r2SCAN run on Nb₃CN₄ (P4₂/n) finished: volume per atom = 13.4 Å³ per atom
r2SCAN run on Cs7AuSn8I8O48 (C2) finished: volume per atom = 18.2 Å³ per atom
r2SCAN run on Y-Ni-Pd compound Y₃NiPd (P2/m) finished: volume per atom = 23.8 Å³ per atom
HSE06 run on orthorhombic perovskite scandium aluminate finished: volume per atom = 9.2 Å³ per atom; vs expt.: volume = 9.30 Å³/atom (diffraction)